Calculated properties

r2SCAN predicts that BeZnGe2N4 [I-4] (at 4.5 GPa) has a calculated direct gap Eg,dir of 3.035 eV.
PBEsol predicts that Zn5SSe3Te [R3m] has a mean atomic volume of 22.8 A^3/atom.
r2SCAN gives NiIr7 [Fm-3m] (remark: without LO-TO splitting) a highest Γ-point phonon frequency of 215 cm^-1.
vdW-DF-cx gives RbK2TlI4 [P2/m] a min. optical phonon freq. at Γ (imag. as negative) of 21.08 cm^-1.
HSE06 predicts that Sc3Co2PdAg3Zn3 [Imm2] has an electronic density of states near the Fermi level (within about 0.4 eV) of 0.405 states/eV per atom, a near-EF spin polarization of 6.49 % and a maximum atom-resolved spin moment of 1.935 μB.
r2SCAN gives SrZn2Y [Fm-3m] a ρ(300 K) of 37.2 μΩ-cm.
PBEsol gives WRu [Pmma] an electronic density of states near the Fermi level (within about 0.2 eV) of 1.056 states/eV per atom, a mean carrier speed at the Fermi energy of 3.775 10⁵ m/s, a Drude ħω_p (rms average over x, y and z) of 6.610 eV and a direction-averaged resistivity scaling figure of merit (ρ0λ) of 5.936 10⁻¹⁶ Ω m².
HSE06 predicts that Zr8Sn3Ge [I4mm] has an E_form of -0.57 eV per atom.
PBEsol predicts that HfGe [Fm-3m] (remark: doubtful: two programs disagree under PBEsol) has a ρ(300 K) of 33.0 μΩ-cm. Measurements on HfGe (Pnma) find a resistivity of 160 μΩ cm (polycrystal, 293 K, four-probe).
PBEsol gives NaLuS2 [R-3m] (-1.5% biaxial strain in the (0001) plane) a mean atomic volume of 20.7 A^3/atom. In the lab, unstrained NaLuS2 (R-3m) shows a volume of 21.69 Å³/atom (300 K, diffraction).
PBEsol predicts that GdAgO2 [R-3m] has a lattice parameter a of 3.563 Å, a c lattice constant of 18.36 Å, a calculated density of 7.331 g/cm3, an average distance from each atom to its closest neighbor of 2.096 Å and an average nearest-neighbor distance around Ag (CN = 2) of 2.028 Å.
HSE06 gives ZnSnSe [P3m1] a calculated E_gap of 0.00 eV.
rigid-ion Morse (force field) gives Mg3ZnO4 [Pmm2] (at 4 GPa) a mean atomic volume of 10.9 A^3/atom.
AM05 predicts that LaAuZnSb2 [P3m1] has a mean atomic volume of 27.4 A^3/atom.
r2SCAN+D3(BJ) predicts that K3Ga3SeS2Te3 [P1] has a mean atomic volume of 27.8 A^3/atom.
SevenNet-l3i5 (machine-learned potential) predicts that Rb5KSOTe [P4mm] has a stiffness matrix element C44 of 0.65 GPa, a VRH Poisson's ratio of 0.406, a longitudinal sound velocity vl (polycrystalline) of 2.435 km/s, a speed of sound (shear waves, polycrystal) of 0.967 km/s and an elastic Debye temperature θD of 90.90 K.
PET-OMAD-S (machine-learned potential) predicts that NaYRuH6 [F-43m] has an E_form of -0.55 eV per atom.
HSE06+BSE predicts that Ag3GaP2O8 [C2/m] (on the lattice of Na3GaP2O8) has a RI at 589 nm (incl. excitons) of 1.947.
HSE06 gives V2WNb2 [R-3m] a calculated E_gap of 0.00 eV.
SevenNet-l3i5 (machine-learned potential) gives Mg2ThS4 [Cmmm] a polycrystalline shear modulus in the Voigt-Reuss-Hill approximation of 22.56 GPa, a VRH Young's modulus of 58.57 GPa, a VRH Poisson's ratio of 0.298, a longitudinal sound velocity vl (polycrystalline) of 4.310 km/s, a speed of sound (shear waves, polycrystal) of 2.312 km/s and an elastic Debye temperature θD of 270.3 K.
revTPSS predicts that Cd2HgSeTe2 [P3m1] (remark: doubtful: the gap is so narrow that the bands may be crossed or inverted) has a calculated E_gap of 0.07 eV.
vdW-DF2 gives Cu2AuSbSe4 [I-42m] a mean atomic volume of 27.6 A^3/atom.
r2SCAN-L gives HfTaGa [Ima2] an electronic density of states near the Fermi level (within about 0.2 eV) of 0.380 states/eV per atom.
PET-OMAD-S (machine-learned potential) predicts that GaAl5N6 [P31m] has a bulk modulus K of 192 GPa.
r2SCAN predicts that delafossite CuInO2 (+2.4% shear strain between [11-20] and [1-100]) has a strain-induced change in total energy of 1.340 meV/atom and a shear stress of 1.308 GPa.
HSE06 predicts that YNiAl5 [P4/mmm] has a calculated E_gap of 0.00 eV.
r2SCAN+D3(BJ) predicts that β-SeO2 (+1.6% biaxial strain in the (001) plane, other dimensions held) has a calculated E_gap of 4.00 eV.
r2SCAN predicts that TiSnS2Se2 [Imm2] has a mean atomic volume of 23.8 A^3/atom.
HSE06 gives CdCu4 [I4/m] a calculated E_gap of 0.00 eV.
LDA predicts that chalcopyrite CuGaS2 [I-42d] (+1.5% biaxial strain in the (001) plane) has a min. optical phonon freq. at Γ (imag. as negative) of 88.03 cm^-1.
LDA gives CoCuPd8 [Cmmm] a calculated E_gap of 0.00 eV.
r2SCAN gives Mg3RhGa2 [Immm] a min. optical phonon freq. at Γ (imag. as negative) of 81.06 cm^-1.